DFT results

lead(II) fluoride (P-62m, no. 189); G0W0 with spin-orbit coupling; theoretical VBM–CBM gap: 5.1 eV [experiment: PbF2 (phase not stated): band gap = 5.8 eV (300 K)]
silver tetrachloropalladate (P4/mmm, no. 123); r²SCAN+rVV10; theoretical VBM–CBM gap: 0.7 eV
SrGaSiH (P3m1, no. 156); hybrid DFT (HSE06); theoretical VBM–CBM gap: 0.9 eV
Li2NbOF5 (Cm, no. 8); GW (G0W0@r²SCAN); theoretical VBM–CBM gap: 8.0 eV
cadmium thiocyanate (Pnnm, no. 58); hybrid DFT (HSE06); theoretical VBM–CBM gap: 4.5 eV
Li3ClF6 (C2/m, no. 12); hybrid DFT (HSE06); theoretical VBM–CBM gap: 4.5 eV
2H-cadmium iodide; hybrid DFT (HSE06); theoretical VBM–CBM gap: 3.2 eV [experiment: band gap = 3.48 eV (an indirect gap, at 77 K, by optical absorption, on a single crystal)]
Cs2Ga2As2O7 (P-3m1, no. 164); hybrid DFT (HSE06); theoretical VBM–CBM gap: 5.5 eV
Pm3AgSnS7 (P6_3, no. 173); DFT (r2SCAN) (remark: 4f levels left out); theoretical VBM–CBM gap: 2.3 eV
Y2AlSi3 (Imm2); DFT (r2SCAN); theoretical VBM–CBM gap: 0.0 eV
HfTcBeB (Amm2, no. 38); DFT (r2SCAN); theoretical VBM–CBM gap: 0.0 eV
LuScW2N6 (C2/c); hybrid DFT (HSE06); theoretical VBM–CBM gap: 3.1 eV
AlSCl (P2_1/c, no. 14); DD-r²SCANH; theoretical VBM–CBM gap: 7.1 eV
strontium thiocyanate (C2/m, no. 12); DD-r²SCANH with spin-orbit coupling; theoretical VBM–CBM gap: 5.8 eV
KBBF (R32, no. 155); DD-r²SCANH; theoretical VBM–CBM gap: 11.2 eV [experiment: optical gap = 8.45 eV (UV absorption edge)]
K3(BH4)Cl2 (I-4m2, no. 119); hybrid DFT (HSE06); theoretical VBM–CBM gap: 6.9 eV
Li3AgCr2O8 (P-1, no. 2); hybrid DFT (HSE06); theoretical VBM–CBM gap: 2.6 eV
CaTaO2N (Pmc21); DD-r²SCANH with spin-orbit coupling; theoretical VBM–CBM gap: 3.0 eV [experiment: CaTaO2N (perovskite, Pnma): optical gap = 2.4 eV (powder, from absorption onset wavelength, diffuse reflectance)]
TlCdAsTe3 (R3m, no. 160); hybrid DFT (HSE06); theoretical VBM–CBM gap: 0.6 eV
beta-tetraphosphorus pentasulfide; hybrid DFT (HSE06); theoretical VBM–CBM gap: 3.2 eV
BaGeTeS (Pmn2_1, no. 31); DFT (r2SCAN); theoretical VBM–CBM gap: 1.0 eV
zinc diphosphide (I4_122, no. 98); hybrid DFT (HSE06); theoretical VBM–CBM gap: 1.7 eV [experiment: ZnP2 (P41212): band gap = 2.22 eV (4.2 K, indirect absorption edge)]
skutterudite Rh2Ge3Se3; r²SCAN+rVV10; theoretical VBM–CBM gap: 0.7 eV
RbNaGe2I6 (P2_1, no. 4); hybrid DFT (HSE06); theoretical VBM–CBM gap: 2.9 eV
CaHg2B6O12 (C2, no. 5); hybrid DFT (HSE06); theoretical VBM–CBM gap: 5.0 eV
Ra3SnS4 (R3m, no. 160); hybrid DFT (HSE06); theoretical VBM–CBM gap: 2.3 eV
CsLiSn2O3 (R-3c, no. 167); hybrid DFT (HSE06); theoretical VBM–CBM gap: 2.4 eV
CaPdGe3 (I4mm, no. 107); DFT-PBEsol; theoretical VBM–CBM gap: 0.0 eV
PbPd(CO3)2 (P-1, no. 2); hybrid DFT (HSE06); theoretical VBM–CBM gap: 3.4 eV
Dy2Tl5In (I4/mmm); DFT (r2SCAN) (remark: 4f levels left out); theoretical VBM–CBM gap: 0.0 eV
Li2YReO6 (R3, no. 146); DD-r²SCANH with spin-orbit coupling; theoretical VBM–CBM gap: 4.1 eV
BaAg2O2 (I41/amd); HSE06+D3; theoretical VBM–CBM gap: 3.1 eV